DFT results

Ca8BiSbTe4Br2 in C222 by GGA-PBEsol => atomic volume 30.8 Å^3/atom
trigonal Nb2Ti4Cu3 in P-3m1 by SevenNet-l3i5 (machine-learned potential) => atomic volume 15.5 Å^3/atom
tetragonal Pt8Zr in I4/mmm by SOGGA => atomic volume 15.2 Å^3/atom
monoclinic SnGe2Br6 in C2/m by DFT-LDA => atomic volume 28.8 Å^3/atom
tetragonal Ti4MoIr3 in I4/mmm by PET-OMat-S (machine-learned potential) => atomic volume 15.1 Å^3/atom
Ti5Co6Ni in Immm, at 1.5 GPa by EAM (force field) (remark: doubtful: it relaxed to a cell whose proportions differ from the given one's by over 8%) => atomic volume 13.5 Å^3/atom
tetragonal Ti8AsP3Sb4 in I4/mmm by r²SCAN => atomic volume 19.0 Å^3/atom
B1 AlN, -3% [110] uniaxial strain by HSE12 => atomic volume 7.9 Å^3/atom; vs experimental value: unstrained AlN (P63mc): volume 10.43 Å³/atom (diffraction)
RbYbSe2 in R-3m, +1% biaxial strain in the (0001) plane by r²SCAN (remark: doubtful: two programs disagree under PBEsol) => atomic volume 30.0 Å^3/atom
WRu4NiAl2 in R-3m, +2.4% biaxial strain in the (10-10) plane by GGA-PBEsol => atomic volume 13.7 Å^3/atom
BiInO3 in Pna21 by PET-MAD-S 1.6 (machine-learned potential) => atomic volume 14.1 Å^3/atom; vs experimental value: volume 13.99 Å³/atom (diffraction)
S2As2O9 in P21/c, at 1 GPa by MACE-MPA-0+D3(BJ) (machine-learned potential) => atomic volume 13.9 Å^3/atom; vs experimental value: S2As2O9 (P21/c) at ambient pressure: volume 14.13 Å³/atom (diffraction)